Simulation summary

[GGA-PBEsol] fluorite-type AuIn2: magnetic moment = 0.0 μ_B/atom
[r2SCAN+rVV10] NaCuMgTe2 in P3m1: ΔHf = -0.7 eV/atom
[r²SCAN] Li7PbSi2 in Cmmm: highest zone-centre vibrational wavenumber excluding the longitudinal-optical (LO) shift = 418 cm^-1, min. optical phonon freq. = 68 cm^-1, root-mean-square vibrational frequency = 276 cm^-1
[HSE] BaSrHfGeO6 in F-43m: magnetic moment = 0.0 μ_B/atom
[HISS] CdTlSb in Pnma: computed bandgap energy Eg from HISS = 0.00 eV
[r2SCAN, for the best-conducting or the mean polarisation] ZnAl3 in Pm-3m: lowest plasmon energy (best-conducting or mean polarization) = 15.84 eV
[r2SCAN+rVV10] BaTl2 in P63/mmc: solar absorptance αs (flat surface) = 39 %, localized surface plasmon resonance quality factor −ε1/ε2 at 633 nm = 0.46, reflectivity at 633 nm = 68 %, daylight transmittance at a film thickness of 10 nm = 24 %, variation of reflectance R with polarisation at 633 nm = 12 points, median-to-maximum ratio of the plasma frequencies along the three principal axes = 1
[r²SCAN] GeB2O5 in P3221: ε(0) = 5
[HSE] LiAlO2 in I-42d: average volume per atom = 10 Å3/atom [observed: LiAlO2 (P41212): volume 10.43 Å³/atom (345 K, diffraction)]
[HSE] NbOCl3 in P-421m: computed bandgap energy = 4.1 eV
[r²SCAN] Cd3ZnGe4O12 in R-3: CBM effective mass = 0.25 m0
[r²SCAN] CsBO(OH)2 in P4bm: magnetic moment = 0.0 μ_B/atom